crystal, symmetry, case, method, remark, formation energy [eV/atom], experiment
EuPO4, P21/c, -, vdW-DF3-opt2, -, -2.90, "formation enthalpy -1870 kJ/mol (powder, 298 K, oxide melt solution calorimetry)"
zircon-type yttrium arsenate, "I4₁/amd, tetragonal", -, vdW-DF3-opt2, -, -2.56, -
Cs3As, P63cm, -, B3LYP, -, -0.34, -
chalcopyrite copper aluminum ditelluride, -, -, OFR2, -, -0.37, -
tetragonal thulium nickel borocarbide, "I4/mmm, tetragonal", -, vdW-DF-cx, -, -0.57, -
cubic boron antimonide, "F-43m, cubic", -, revPBE+D3, -, 0.34, -
AlB2-type uranium diboride, -, -, optB86b-vdW, -, -0.61, formation enthalpy -39.3 kcal/mol (298 K)
RhPb, P6/mmm, -, DFT-LDA, -, -0.08, "formation enthalpy -33 kJ/mol, or -0.171 eV/atom (high-temperature direct synthesis calorimetry)"
tetragonal Au₂Sc, "I4/mmm, tetragonal", -, r2SCAN meta-GGA, -, -0.87, formation enthalpy -250.2 kJ/mol (high-temperature direct synthesis calorimetry)
cubic potassium telluride, "Fm-3m, cubic", -, PBE+D3, -, -1.02, -
hexagonal Cs₂W₃O₁₂Te, "P6₃, hexagonal", -, GGA-PBEsol, -, -2.08, -
CdCl2-type nickel iodide, -, -, r2SCAN+D4, -, -0.34, formation enthalpy -22.4 kcal/mol (298 K)
berthierite (FeSb₂S₄), -, -, rev-vdW-DF2, -, -0.31, "formation enthalpy -256.2 kJ/mol (298.15 K, critical compilation of equilibrium and calorimetric data)"
sigma-AlTa₂, "P4₂/mnm, tetragonal", -, "PET-MAD (a learned potential that was trained on r2SCAN), at its own relaxed structure and not DFT's", -, -0.30, "formation enthalpy -34.2 kJ/mol (298 K, Knudsen effusion mass spectrometry)"
NaCl-type tin telluride, -, on the r2SCAN+rVV10 structure, RPA, from white Sn, -0.30, formation enthalpy -60.7 kJ/mol (298 K)
cubic SnNbNi₂, "Fm-3m, cubic", -, DFT-LDA, -, -0.25, -
orthorhombic BaV₂O₈Se, "Pnma, orthorhombic", -, r2SCAN0, -, -2.33, -
Heusler SnTiPd₂, "Fm-3m, cubic", -, r2SCAN meta-GGA, -, -0.61, -
monoclinic beryllium hexaaluminate, "P2₁/c, monoclinic", -, MS2, -, -3.12, BeAl6O10 (phase not stated): formation enthalpy -5619.1 kJ/mol (298 K)
lanthanum hafnate pyrochlore, -, -, BEEF-vdW, -, -3.59, -
SiS2-type beryllium chloride, -, -, vdW-DF2, -, -1.68, "formation enthalpy -490.8 kJ/mol (orthorhombic, 298 K)"
chalcopyrite zinc tin arsenide, -, -, r2SCAN+rVV10, -, -0.25, formation enthalpy -58.6 kJ/mol
rhombohedral antimony arsenide, "R3m, rhombohedral", -, PBE+D3, -, -0.02, -
tetragonal zinc bromide, "I4₁/acd, tetragonal", -, r2SCAN+D3, -, -1.01, "formation enthalpy -77 kcal/mol, or -1.11 eV/atom (298 K)"
orthorhombic Ho₂Ba₃P₄S₁₆, "Pbcn, orthorhombic", -, HSE06 hybrid DFT, -, -1.32, -
pyrite-type manganese diselenide, -, -, r2SCANh, -, -0.73, formation enthalpy -180.5 kJ/mol (298 K)
sillenite bismuth silicon oxide, -, -, rev-vdW-DF2, -, -1.48, -
monoclinic dithallium tritelluride, "Cc, monoclinic", -, DFT-LDA, -, -0.09, "Tl2Te3 (C2/c): formation enthalpy -90.2 kJ/mol (at 298 K, by electromotive force measurements)"
zinc blende copper(I) fluoride, -, -, r2SCANh, -, -1.02, -
triclinic tetratitanium heptoxide, "P-1, triclinic", -, revPBE, -, -2.81, formation enthalpy -3389.6 kJ/mol (298 K)
Y5Sn3, P63/mcm, -, r2SCAN+D3, -, -0.90, formation enthalpy -582.4 kJ/mol (calorimetry)
orthorhombic Ag₂NbS₈P₂, "Pnma, orthorhombic", -, revPBE+D3, -, -0.40, -